{"formula": "Y3AsS2", "sg": "P-3m1", "xc": "r2SCAN+D3(BJ)", "volume [Å³ per atom]": 22.0}
{"formula": "Hg2Zn2TeS3", "sg": "Cm", "xc": "SevenNet-0 (machine-learned potential)", "volume [Å³ per atom]": 25.6}
{"formula": "SnTi3", "sg": "Pm-3n", "xc": "rev-vdW-DF2", "volume [Å³ per atom]": 17.7}
{"formula": "Pt5Ba", "sg": "P6/mmm", "xc": "HSE06", "volume [Å³ per atom]": 19.2}
{"formula": "In4GaP4Bi", "sg": "Imm2", "xc": "SOGGA", "volume [Å³ per atom]": 26.1}
{"formula": "WZrHf2N4", "sg": "Pmm2", "xc": "TM", "volume [Å³ per atom]": 11.2}
{"formula": "Ga2BrCl", "sg": "Amm2", "xc": "rVV10", "volume [Å³ per atom]": 28.0}
{"formula": "LuScAl2O6", "sg": "R3", "xc": "mBEEF", "remark": "doubtful: the cell isn't fully relaxed", "volume [Å³ per atom]": 10.1}
{"formula": "orthorhombic tridymite (SiO2)", "sg": "C2221", "case": "at 1.5 GPa", "observed": "SiO2 (C2221) at ambient pressure: volume = 15.08 Å³/atom (diffraction)", "xc": "HSE06", "volume [Å³ per atom]": 14.4}
{"formula": "CoLaH6", "sg": "R-3m", "case": "-0.5% biaxial strain parallel to (0001)", "xc": "MS2", "volume [Å³ per atom]": 8.3}
{"formula": "CaSn2S3", "sg": "I4/mmm", "xc": "HSE06", "volume [Å³ per atom]": 24.2}
{"formula": "SbB3N4", "sg": "P-4m2", "xc": "HSE06", "volume [Å³ per atom]": 8.1}
{"formula": "chalcopyrite InAuTe2", "xc": "PBEsol", "volume [Å³ per atom]": 32.6}
{"formula": "Zn2PN3", "sg": "Cmc2_1", "xc": "r2SCAN", "volume [Å³ per atom]": 10.4}
{"formula": "AlYN2", "sg": "P3m1", "case": "-1% biaxial strain parallel to (10-10)", "xc": "r2SCAN", "volume [Å³ per atom]": 14.1}
{"formula": "PbAl4Ni", "sg": "P4/mmm", "xc": "TM", "volume [Å³ per atom]": 18.9}
{"formula": "NbInO4", "sg": "Pnc2", "case": "+1.2% biaxial strain parallel to (001)", "observed": "unstrained NbInO4 (P2/c): volume = 11.96 Å³/atom (diffraction)", "xc": "r2SCAN", "volume [Å³ per atom]": 12.3}
{"formula": "Zn4MgSe3Te2", "sg": "R3m", "xc": "r2SCAN", "volume [Å³ per atom]": 25.9}
{"formula": "BiAsSe3", "sg": "R3m", "case": "at 3 GPa", "xc": "optB88-vdW", "volume [Å³ per atom]": 24.9}
{"formula": "GaPd", "sg": "Pm-3m", "observed": "GaPd (P213): volume = 14.68 Å³/atom (295 K, diffraction)", "xc": "MS-PBEl", "volume [Å³ per atom]": 14.6}
{"formula": "Ta2WMo", "sg": "Fm-3m", "xc": "r2SCAN", "volume [Å³ per atom]": 16.7}
{"formula": "Ga4InP2Sb3", "sg": "R3m", "case": "P = 4 GPa", "xc": "PBEsol", "volume [Å³ per atom]": 24.6}
{"formula": "Y2LaNC2", "sg": "P-3m1", "xc": "MACE-MPA-0 (machine-learned potential)", "volume [Å³ per atom]": 17.2}
{"formula": "Y3TiN4", "sg": "Pm", "xc": "r2SCAN", "volume [Å³ per atom]": 15.7}
{"formula": "HgPd2Pt2", "sg": "Immm", "xc": "r2SCAN+D3(BJ)", "volume [Å³ per atom]": 15.8}
{"formula": "NiPt5Fe2", "sg": "I4/mmm", "xc": "PBEsol", "volume [Å³ per atom]": 13.8}
{"formula": "YTaN2O", "sg": "Ima2", "xc": "r2SCAN", "volume [Å³ per atom]": 12.4}
{"formula": "Hg2Cd2MgSe5", "sg": "I-4m2", "case": "-1.2% strain applied along the [110] axis", "xc": "HISS", "volume [Å³ per atom]": 28.1}
{"formula": "Rh3Pt", "sg": "Pmm2", "xc": "HSE06", "volume [Å³ per atom]": 14.0}
{"formula": "Pd2SrSiAs", "sg": "I4mm", "xc": "SG4", "volume [Å³ per atom]": 18.5}
{"formula": "Sc4N3", "sg": "I4/mmm", "xc": "HSE06", "volume [Å³ per atom]": 13.0}
{"formula": "In3Sc2YSe6", "sg": "C2/m", "xc": "r2SCAN50", "volume [Å³ per atom]": 26.7}